crystal	space group	system	functional	remark	result	lab value
BN	-	sheet, +0.75% biaxial strain in its plane	MS2	-	EA 0.98 eV	-
FeB-type NiY	-	-0.8% biaxial strain parallel to (001)	MACE-MPA-0 (machine-learned potential)	-	V/N 20.1 A^3/atom	unstrained NiY (Pnma): volume = 20.34 Å³/atom (diffraction)
h-GaTe	-	-	PBEsol+D3(BJ)	-	electronic density of states near the Fermi level (within about 0.2 eV) 0.038 states/eV per atom	-
Hf7V	#187	-1% biaxial strain parallel to (0001)	PET-OMAD-S (machine-learned potential)	-	V/N 20.4 A^3/atom	-
L10 CoPt	#123	-	PET-OMat-S (machine-learned potential)	-	lowest ω_opt(Γ) (< 0 if imaginary) 151.0 cm⁻¹	-
CdZn2Sb2	P-42m	-	SevenNet-0 (machine-learned potential)	-	ΔHf 0.06 eV/atom	-
NbO8Ti2V	#8	-	r²SCAN+rVV10	doubtful: it includes the strain energy of another functional's geometry	ΔHf -3.06 eV/atom	-
ordered Ga0.5Al0.5As	#8	Cm ordering	GFN1-xTB (tight binding)	-	V/N 22.8 A^3/atom	-
Ca2H3PO6	P-62m	+3.6% uniaxial strain along [0001]	DFT-LDA	-	calculated E_gap 1.28 eV	-
AlAs6Ga3In2	#156	-	PBE0	-	calculated E_gap 1.47 eV	-
Mg4SeTe3	I-42m	-	DFT (PBE)	-	V/N 33.0 A^3/atom	-
Ga4PN3	P-43m	at 15 GPa	GFN1-xTB (tight binding)	-	lowest ω_opt(Γ) (< 0 if imaginary) 88.53 cm⁻¹	-
PtSSe3Ti	#156	-	DFT-LDA	doubtful	electronic density of states near the Fermi level (within about 0.2 eV) 0.269 states/eV per atom	-
ordered Hg0.5Zn0.5Se	#166	-	DFT-LDA	-	electronic density of states near the Fermi level (within about 0.2 eV) 0.443 states/eV per atom; Fermi velocity averaged over the Fermi surface 4.750 10⁵ m/s	-
LaAlO3	P63/mmc	-	DFT (PBE)	-	ΔHf -3.06 eV/atom	La2Al2O6 (R-3c): formation enthalpy = -3588 kJ/mol (298 K)
ordered Sc0.5In0.5N	#166	-	DFT (PBE)	doubtful	electron band mass 0.21 m_0	-
Al2As3Ga4P3	#1	-	r2SCAN meta-GGA	-	longest As–X distance (X = first-shell neighbor) 2.453 Å	-
SeTe	#1	P1 ordering, 33% unlike pairs	HSEsol	doubtful: it includes the strain energy of another functional's geometry	ΔE relative to the C2 ordered structure (100% unlike pairs) 35.60 meV per atom	-
O2Si	#5	-3% [010] uniaxial strain, lateral dimensions fixed	BKS (force field)	-	strain-induced change in total energy 5.393 meV per atom; σ (uniaxial, tension positive) -3.193 GPa	-
Mo4GaSe8	F-43m	-	DFT (PBE)	-	total magnetic moment per atom 0.07 μ_B/atom	-
ordered Cd0.5Zn0.5Te	#8	-3% biaxial strain parallel to (001)	MACE-MPA-0+D3(BJ) (machine-learned potential)	-	strain-induced change in total energy 10.82 meV per atom; half-trace of the in-plane stress tensor (compression negative) -1.859 GPa	-
ScTaFe2	Fm-3m	on the lattice of TiTaFe2	DFT (PBE)	doubtful	electronic density of states near the Fermi level (within about 0.2 eV) 0.253 states/eV per atom	-
C	-	two-dimensional (2D) nanosheet	PET-OMat-S (machine-learned potential)	without LO-TO splitting	highest-frequency Γ mode without LO–TO splitting 1554 cm⁻¹	-
MgPr2Ni2	P4/mbm	-	DFT (PBE)	-	V/N 22.2 A^3/atom	-